DFT results

At the DFT-HSE06 level, BC18O2F15 (P-1) shows a calculated lowest direct bandgap of 4.83 eV. At the DFT-r2SCAN level, the (10-10) surface of CoIn8 (P-62m) shows a vacuum work function of 4.1 eV. At the DFT-HSE06 level, Ag8Cd4Ge3NbTe12Se4 (Cm, #8) shows a calculated bandgap of 0.5 eV. According to the study of doping limits (r2SCAN+rVV10, against HSE06's band edges), Ge3As2P (C2/m) has an n-type dopability limit below the conduction-band minimum (CBM) of 0.12 eV and a p-type Fermi level limit above Ev of -0.36 eV. At the DFT-r2SCAN level, Cu2ZnGeTe2S2 (C2) shows an ion-clamped dielectric constant (r²SCAN) of 11.56. At the DFT-r2SCAN level, GdPdCd (P-62m) (remark: the magnetic order is undecided) shows a total magnetic moment per atom of 2.5 Bohr magnetons per atom. In the lab, it shows a net moment of 2.43 μB/atom (give or take 0.1, in a field of 5 T, at 4.2 K, by magnetisation measurements). According to r2SCAN+U, BiNiVO5(10-1) surface (P-1, #2) has a surface formation energy of 0.7 J/m2. According to DFT-r2SCAN, the (0001) surface of Nb2GaC MAX phase (P63/mmc) (remark: on the Nb side of (0001), with the saddle 1.33 eV below the gas) has a r2SCAN activation energy for N2 dissociation from the gas phase of 0.00 eV. According to HSE06, as a correction to r2SCAN+rVV10, Rb2TiBr4F2(101) surface (I4/mmm, #139) (remark: the crystal distorts in a learned potential) has an IP_HSE06 of 6.94 eV and a depth of the HSE06 conduction band edge below the vacuum level at the most stable surface of 4.23 eV. According to an optimally tuned hybrid (PBE-based), Bi3GaO6 (Cmc21) has a tuned short-range exact-exchange admixture of 19.1 % and a spread of the WF selected for tuning of 2.14 Å². At the r2SCAN+rVV10 level, Ba2CaBi2 (Cmc21, #36) shows an elastic shear modulus of 13 GPa and a Young's modulus of 34 GPa. At the r2SCAN+U level, LaMoO4 (C2/c) shows a surface oxygen vacancy formation energy of 4.16 eV. According to DFT-r2SCAN, Eu2VO4(114) surface (I4/mmm, #139) has a vacuum work function of 2.8 eV. According to r2SCAN+rVV10, Na3Sn4S8 (C2/m, #12) has an E_form of -0.8 eV atom⁻¹. According to DFT-r2SCAN, He at an interstitial site (He_i) in α-niobium(IV) oxide has a binding energy Eb of one inserted He atom of -1.52 eV, a change in cell volume induced by one extra helium atom of 1.4 Å3 and a change in the cell's net magnetic moment due to a single helium interstitial of 0.00 Bohr magnetons. According to derived from HSE06, and from the study of doping limits (r2SCAN+rVV10, against HSE06's band edges), ordered In0.75Ga0.25P (P-43m, #215) has an energy difference between the n-type and p-type doping limits of 2.58 eV.